Calculated properties

## orthorhombic Ba2CO4 (No. 42)
r²SCAN results
formation energy: -2.38 eV atom⁻¹

## Ba4Zn2SiSb3 (Cm)
r²SCAN results
formation energy: -0.86 eV atom⁻¹

## orthorhombic cadmium orthogermanate (No. 33)
r²SCAN+rVV10 results
formation energy: -1.59 eV atom⁻¹

## LaBi (Fm-3m)
PBEsol results
formation energy: -1.06 eV atom⁻¹
experiment: formation enthalpy -53 kcal/mol (NaCl type)

## orthorhombic AlK4NaS4 (No. 23)
r²SCAN results
formation energy: -1.43 eV atom⁻¹

## hexagonal InY2 (No. 194)
PBE results
formation energy: -0.40 eV atom⁻¹

## PbFCl-type lanthanum fluoride sulfide
r²SCAN results
formation energy: -3.46 eV atom⁻¹

## SrBr2 (Pbca)
r²SCAN+rVV10 results
formation energy: -2.42 eV atom⁻¹
experiment: SrBr2 (P4/n): formation enthalpy -171 kcal/mol (298 K)

## tetragonal AsOYZn (No. 129)
r²SCAN results
formation energy: -2.04 eV atom⁻¹

## cubic MgTh (No. 221)
r²SCAN results
formation energy: 0.10 eV atom⁻¹

## rhombohedral LiNaO6Ta2 (No. 146)
r²SCAN results
formation energy: -2.91 eV atom⁻¹

## hexagonal As4LiRh6 (No. 187)
r²SCAN results
formation energy: -0.59 eV atom⁻¹

## K2Bi3F11 (Cm)
r²SCAN results
formation energy: -2.70 eV atom⁻¹

## TlYTe4 (P4/nbm)
r²SCAN+rVV10 results
formation energy: -0.82 eV atom⁻¹

## orthorhombic CuNb3Os2Sn3 (No. 44)
r²SCAN results
formation energy: -0.17 eV atom⁻¹

## orthorhombic LaPt (No. 63)
r²SCAN results
formation energy: -1.28 eV atom⁻¹
experiment: formation enthalpy -199 kJ/mol, or -1.03 eV/atom (298 K, high temperature calorimetry)

## tetragonal BaSiZn (No. 129)
PBE results
formation energy: -0.36 eV atom⁻¹

## monoclinic strontium metavanadate (No. 12)
r²SCAN+rVV10 results
formation energy: -2.83 eV atom⁻¹

## orthorhombic NdRhSb (No. 62)
r²SCAN results
formation energy: -1.09 eV atom⁻¹

## orthorhombic AsRhTi (No. 62)
r²SCAN results
formation energy: -0.96 eV atom⁻¹

## cubic Cd4Cl3P2 (No. 205)
r²SCAN+rVV10 results
formation energy: -0.80 eV atom⁻¹

## tetragonal Al2CdTe4 (No. 111)
HSE06+D3 results
formation energy: -0.49 eV atom⁻¹

## TiPdPb (F-43m)
r²SCAN+rVV10 results
formation energy: -0.38 eV atom⁻¹

## monoclinic O6ReTa (No. 4)
r²SCAN+rVV10 results
formation energy: -2.29 eV atom⁻¹

## L12 Pt3Tm
r²SCAN results
formation energy: -1.16 eV atom⁻¹
experiment: formation enthalpy -364.4 kJ/mol (powder, direct synthesis calorimetry)

## monoclinic Ca2IrMnSi2 (No. 11)
r²SCAN results
formation energy: -0.63 eV atom⁻¹

## CrTiO5 (P-1)
r²SCAN+rVV10 results
formation energy: -2.39 eV atom⁻¹

## hexagonal rubidium magnesium chloride (No. 194)
r²SCAN+rVV10 results
formation energy: -2.30 eV atom⁻¹

## monoclinic barium hydroxide (No. 5)
r²SCAN+rVV10 results
formation energy: -1.94 eV atom⁻¹
experiment: Ba(OH)2 (phase not stated): formation enthalpy -944.7 kJ/mol (298 K)

## hexagonal C2Os3Re2Ti (No. 187)
PBEsol results
formation energy: -0.14 eV atom⁻¹

## tetragonal AuK2 (No. 140)
PBE results
formation energy: -0.21 eV atom⁻¹

## rhombohedral B6Ba2CaO12 (No. 148)
r²SCAN+rVV10 results
formation energy: -2.96 eV atom⁻¹